DFT results

Q: What does PBE give for BaSb2O6 (P-31m)?
A: The calculated largest energy gap near the Fermi level is 2.893 eV and the calculated HOMO-LUMO energy gap ΔE$_{HL}$ is 2.893 eV.

Q: What does LDA give for an As$_{\mathrm{S}}$ center (site 4 of 4) in WMo$_{3}$S$_{8}$ (Pmm2) (on 1 of 16 sublattice sites)?
A: The calculated largest energy gap near the Fermi level is 0.516 eV and the calculated HOMO-LUMO energy gap ΔE$_{HL}$ is 0.000 eV.

Q: What does r²SCAN give for lithium nitride hydride (C2/c)?
A: The calculated largest energy gap near the Fermi level is 2.473 eV and the calculated HOMO-LUMO energy gap ΔE$_{HL}$ is 2.473 eV.

Q: What does HSEsol give for a Bi$_{\mathrm{Hf}}$ center in a sheet of HfSSe (Bi doping level: 14.3%)?
A: The calculated largest energy gap near the Fermi level is 1.878 eV and the calculated HOMO-LUMO energy gap ΔE$_{HL}$ is 0.000 eV.

In experiments on HfTiO4 (orthorhombic, Pbcn), the optical gap is 3.42 eV (film, annealed, indirect allowed transition, XPS Hf:Ti 0.38:0.62, optical absorption).
Task: estimate the PBE result for a Zr$_{\mathrm{Hf}}$ center in hafnium titanate (I-4m2) (on 1 of 5 sublattice sites).
Answer: calculated largest energy gap near the Fermi level 2.252 eV and calculated HOMO-LUMO energy gap ΔE$_{HL}$ 2.252 eV

Q: What does PBEsol give for an In$_{\mathrm{Sc}}$ (q = 0) center (site 2 of 2) in Sc$_{3}$InN$_{4}$ (I4/mmm) (periodic cell with 32 atoms)?
A: The calculated largest energy gap near the Fermi level is 0.580 eV and the calculated HOMO-LUMO energy gap ΔE$_{HL}$ is 0.580 eV.

Q: What does HSE06@PBE give for a Cd$_{\mathrm{Zn}}$ center in Ba$_{2}$ZnSb$_{2}$ (C2/c) (on 1 of 6 sublattice sites)?
A: The calculated largest energy gap near the Fermi level is 0.708 eV and the calculated HOMO-LUMO energy gap ΔE$_{HL}$ is 0.708 eV.

Experimentally, undoped Al2O3 (phase not stated) has a band gap of 8.8 eV (approximate).
Task: estimate the HSE06@PBE result for an In$_{\mathrm{Al}}$ center (site 1 of 3) in alumina (R-3) (on 1 of 16 sublattice sites).
Answer: calculated largest energy gap near the Fermi level 7.165 eV and calculated HOMO-LUMO energy gap ΔE$_{HL}$ 7.165 eV

Task: estimate the HSE06@PBE result for a Va$_{\mathrm{Zr}}$ (q = 0) center in HZO (P-4m2) (periodic cell with 24 atoms).
Answer: calculated largest energy gap near the Fermi level 3.229 eV, calculated HOMO-LUMO energy gap ΔE$_{HL}$ 1.589 eV, M$_{tot}$ per cell 4 μ_B and largest single-site spin moment (m$_{max}$) 0.408 μ_B

In the lab, (In0.25Ga0.75)2O3 (alloy) shows a band gap of 4.55 eV (film).
Q: What does r²SCAN give for InGa$_{3}$O$_{6}$ (Cm)?
A: The calculated largest energy gap near the Fermi level is 2.240 eV and the calculated HOMO-LUMO energy gap ΔE$_{HL}$ is 2.240 eV.

Experimentally, GaTe0.5Se0.5 (alloy, monoclinic, C2/m) has a band gap of 1.8 eV (nanostructure, photoluminescence).
Q: What does TASK give for Ga$_{2}$TeSe (R3m)?
A: The calculated largest energy gap near the Fermi level is 1.238 eV and the calculated HOMO-LUMO energy gap ΔE$_{HL}$ is 1.238 eV.

Task: estimate the PBE result for a Zr$_{\mathrm{Y}}$ center in LaYAl$_{2}$O$_{6}$ (R32) (on 1 of 4 sublattice sites).
Answer: calculated largest energy gap near the Fermi level 3.894 eV and calculated HOMO-LUMO energy gap ΔE$_{HL}$ 0.000 eV

Measurements on undoped SbSI (paraelectric, Pnma) find an optical gap of 1.95 eV (300 K, optical absorption edge).
Task: estimate the r2SCAN+rVV10 result for a Ge$_{\mathrm{Sb}}$ center in paraelectric antimony sulfoiodide (on 1 of 8 sublattice sites).
Answer: calculated largest energy gap near the Fermi level 1.051 eV and calculated HOMO-LUMO energy gap ΔE$_{HL}$ 0.317 eV

Experiment gives Al0.5Ga1.5O3 (alloy, monoclinic beta, C2/m) a band gap of 5.15 eV (film, XPS energy loss onset).
Q: What does PBE give for a Sn$_{\mathrm{Ga}}$ center (site 1 of 3) in Ga$_{3}$AlO$_{6}$ (Cm) (Sn doping level: 16.7%)?
A: The calculated largest energy gap near the Fermi level is 1.726 eV and the calculated HOMO-LUMO energy gap ΔE$_{HL}$ is 0.000 eV.

Q: What does PBE+D3(BJ) give for a Va$_{\mathrm{Te}}$ (q = 0) center in Cd$_{2}$SeTe (P-4m2) (biaxially strained by +2% in the (001) plane, cell of 32 atoms)?
A: The calculated largest energy gap near the Fermi level is 1.033 eV and the calculated HOMO-LUMO energy gap ΔE$_{HL}$ is 1.033 eV.

Task: estimate the HSE06+D3(BJ)-ATM result for In$_{2}$GeSiO$_{7}$ (Cm).
Answer: calculated largest energy gap near the Fermi level 4.250 eV and calculated HOMO-LUMO energy gap ΔE$_{HL}$ 4.250 eV